crystal & symmetry & system & observed & method & remark & volume [Å³ per atom] \\
\hline
HfCuGaAl & Pmmm & - & - & r²SCAN & - & 15.7 \\
Mg2HfTiO6 & R3 & - & - & r²SCAN & - & 10.8 \\
SiSe$_2$ & P-3m1, #164 & - & SiSe2 (Ibam): volume 28.25 Å³/atom (diffraction) & r2SCAN+D4 & - & 21.7 \\
IrRh$_2$Al$_4$ & Cmmm, #65 & - & - & r²SCAN & - & 14.7 \\
HfZrRh2As2 & P-4m2 & - & - & r²SCAN & - & 18.5 \\
Ti$_2$Ta$_3$ & C2/m, #12 & - & - & OFR2 & - & 17.4 \\
Sr$_2$PdGa$_3$ & P-6m2, #187 & - & - & PBEsol & - & 24.4 \\
PbZn$_3$SSe$_3$ & P3m1, #156 & - & - & r²SCAN & - & 25.1 \\
AgCuBi & F-43m & - & - & MACE-MPA-0 (machine-learned potential) & - & 21.8 \\
Au$_2$In$_3$Sn & P-4m2, #115 & - & - & HSE06 & - & 24.2 \\
Na4H2O2BrCl & Pm & -3% uniaxial strain along [010] & - & r²SCAN & - & 15.7 \\
c-Zr$_3$N$_4$ & - & +2% (001) biaxial strain & unstrained Zr3N4 (I-43d): volume 10.94 Å³/atom (diffraction) & Hartree-Fock & - & 12.0 \\
InNbO$_4$ & Pnc2, #30 & +2.4% (001) biaxial strain & unstrained InNbO4 (P2/c): volume 11.96 Å³/atom (diffraction) & PBEsol & - & 12.4 \\
PbZrO$_3$ & P2$_1$/m, #11 & at 16 gigapascals & PbZrO3 (Pbam) at ambient pressure: volume 14.25 Å³/atom (300 K, diffraction) & r²SCAN & - & 12.5 \\
monoclinic SiAs & - & at 6 gigapascals & - & r2SCAN+D3(BJ)+SOC & - & 19.7 \\
PtZn$_2$ & P-3m1, #164 & - & - & HISS & - & 14.8 \\
Ce2N2Se & P-3m1 & -2% biaxial strain in the (0001) plane & - & PBEsol & - & 17.6 \\
10H-SiC & P3m1, #156 & at 8 gigapascals & SiC (P3m1) at ambient pressure: volume 10.34 Å³/atom (diffraction) & optB86b-vdW & - & 10.1 \\
Al$_4$Pb & I4/m, #87 & - & - & HSE06 & - & 20.0 \\
CrB-type YGe & - & - & - & PBEsol & - & 22.0 \\
gamma-CuI & F-43m & - & volume 29.08 Å³/atom (diffraction) & PBEsol+SOC & - & 26.2 \\
KHI$_2$ & P6$_3$/mmc, #194 & - & - & PBEsol & - & 45.0 \\
ordered Ga$_{0.25}$Al$_{0.75}$P$_{0.75}$Sb$_{0.25}$ & R3m, #160 & - & - & r2SCAN+D3(BJ) & - & 22.2 \\
Rb$_2$NbSeCl$_5$ & I4mm, #107 & at 6 gigapascals & - & optB88-vdW & - & 23.7 \\
GaAlS$_2$Se & Cm, #8 & - & - & LDA & - & 21.6 \\
LuSc$_3$B$_8$ & P6/mmm, #191 & - & - & PBEsol & - & 10.1 \\
W$_2$TiMoSe$_8$ & Pmm2, #25 & - & - & rVV10 & - & 21.7 \\
ordered In$_{0.25}$Al$_{0.25}$Ga$_{0.5}$Te$_{0.25}$Se$_{0.75}$ & Cm, #8 & +0.8% (100) biaxial strain & - & LDA & - & 26.8 \\
Sn & Fmmm & - & Sn (I41/amd): volume 27.05 Å³/atom (diffraction) & r²SCAN & - & 27.3 \\
Ba2RuAlO6 & Fm-3m & - & - & r²SCAN & not the ground state & 12.3 \\
CsKSbF6 & P3m1 & - & - & MS-PBEl & doubtful: it relaxed to a cell whose proportions differ from the given one's by over 8% & 21.5 \\
TaHfWMo & P4mm, #99 & - & - & HSE06 & - & 17.5 \\